Calculated properties

Q: What does r²SCAN give for AuIrS2 (P63/mmc) (calculated at 600 K)?
A: The frequency below which phonons contribute 50% of κL in 100 nm grains is 86 cm⁻¹ and the frequency below which phonons contribute 90% of κL in 100 nm grains is 156 cm⁻¹.

Task: estimate the r²SCAN and r²SCAN+rVV10 result for ilmenite-type TiSnO3 (R-3).
Answer: highest infrared-active longitudinal optical mode frequency 741 cm⁻¹

Q: What does r²SCAN give for Ba2ZrSnO6 (Fm-3m) (at 600 K)?
A: The cutoff frequency for 50% of the phonon heat transport is 92 cm⁻¹ and the cutoff frequency for 90% of the phonon heat transport is 302 cm⁻¹.

Q: What does HSE06+SOC give for holes in SrLaAl3O7 (Cmm2) (remark: The holes are so heavy that they may hop rather than move in bands, which the calculation assumes)?
A: The Seebeck coefficient S at T = 300 K and doping concentration 1e+18 cm⁻³ is 736 uV/K, the Seebeck coefficient S at T = 300 K and doping concentration 1e+19 cm⁻³ is 538 uV/K, the Seebeck coefficient S at T = 300 K and doping concentration 1e+20 cm⁻³ is 341 uV/K and the Seebeck coefficient S at T = 300 K and doping concentration 1e+21 cm⁻³ is 152 uV/K.

Task: estimate the r²SCAN result for half-Heusler TiCoAs.
Answer: mean Ti on-site force constant 200 N/m, mean Co on-site force constant 211 N/m and mean As on-site force constant 206 N/m

Q: What does r²SCAN+U give for MgFeTeO6 (P312)?
A: The cv at 298 K is 0.537 J g⁻¹ K⁻¹.

Task: estimate the r²SCAN result for La3B2N4 (Immm).
Answer: rms displacement of La along the a axis at 298 K 0.067 Å, rms displacement of La along the b axis at 298 K 0.065 Å, u_rms of La along c at 298 K 0.064 Å, rms displacement of B along the a axis at 298 K 0.076 Å, rms displacement of B along the b axis at 298 K 0.064 Å and u_rms of B along c at 298 K 0.066 Å

Q: What does r²SCAN+U give for AlCrF6 (R-3)?
A: The magnetic moment is 0.38 Bohr magnetons per atom.

Q: What does GGA-PBEsol give for EuSi2 (I41/amd)?
A: The electron-phonon resistivity at 300 K is 37.0 μΩ-cm.
Experiment gives EuSi2 (I41/amd) a resistivity of 37 μΩ cm (film, 56 nm, in the basal plane, 295 K, four-terminal measurement).

Q: What does r²SCAN give for NaZnAs (P4/nmm)?
A: The sodium phonon band centre is 148 cm⁻¹, the zinc phonon band centre is 127 cm⁻¹ and the arsenic phonon band centre is 144 cm⁻¹.

Task: estimate the r²SCAN result for BaCu2As2 (I4/mmm).
Answer: Drude plasma energy 4.3 eV, root-mean-square Fermi velocity 0.53 ×10⁶ m/s, electronic density of states N(EF) for both spin directions 0.52 per eV per atom, total e–ph coupling constant 1.19, electron-phonon coupling parameter for transport 0.92 and phonon energy at which the cumulative transport electron-phonon coupling reaches half its total 6.6 meV

Q: What does r²SCAN+rVV10 give for RbHoS2 (R-3m) (calculated at 300 K)?
A: The lattice thermal conductivity along the a axis within a single 100 nm grain is 4.1 W/(m·K), the single-grain lattice thermal conductivity κl (b axis, 100 nm grain) is 4.1 W/(m·K) and the κL along c in a single 100 nm grain is 2.0 W/(m·K).